Computed values

Calculations on AuCu3-type Pd₃La with DFT-r2SCAN yield a shear elastic modulus of 47 GPa and a Young's modulus E of 124 GPa.
With DFT-r2SCAN, we obtain for Cu₂BiLa₃O₈ [Amm2] a shear elastic modulus of 59 GPa and a Young's modulus E of 154 GPa.
Calculations on W₇VSe₁₆ [P6̄m2] with r2SCAN+rVV10 yield a shear elastic modulus of 36 GPa and a Young's modulus E of 88 GPa.
Calculations on TaHfC₂ [R3̄m] with r2SCAN+rVV10 yield a shear elastic modulus of 224 GPa and a Young's modulus E of 537 GPa. In experiments on TaHfC2 (alloy, Fm-3m), the Young's modulus is 549 GPa (95.7% dense).
With DFT-PBEsol, we obtain for Sr3PtP4 [Immm] a shear elastic modulus of 29 GPa and a Young's modulus E of 76 GPa.
Calculations on Y4N3 [R-3m] with DFT-r2SCAN yield a shear elastic modulus of 56 GPa and a Young's modulus E of 145 GPa.
With DFT-r2SCAN, we obtain for MgAs₂ [I4₁22] a shear elastic modulus of 20 GPa and a Young's modulus E of 53 GPa.
Calculations on CdAgSr₂ [Amm2] with r2SCAN+rVV10 yield a shear elastic modulus of 11 GPa and a Young's modulus E of 30 GPa.